Computed values

As measured, N3PZn2 (Cmc21) has a band gap of 3.7 eV (powder, diffuse reflectance). wurtzite-derived N3PZn2 (geometry: r2SCAN) was studied in DD-RSH-CAM with spin-orbit coupling, where its theoretical energy gap equals 4.80 eV. When Si (Fd-3m) is measured, the refractive index is 3.48 (at 1550 nm). diamond cubic Si in Fd-3m was studied in HSEsol (remark: of the electrons alone, at long wavelengths), where its index of refraction (n) equals 3.36 and its double refraction equals 0.000. rock salt SmTe in Fm-3m (explicit 4f valence electrons) was studied in LDA+U, where its E_f equals -1.75 eV per atom. Measurements on VPt3 (phase not stated) find an ordered moment of 1 μB (for V, 1.7 K, atomically ordered). Within rVV10, D022 VPt3 in I4/mmm is found to have a local spin moment on V of 0.84 μ_B and a local spin moment on Pt of 0.05 μ_B.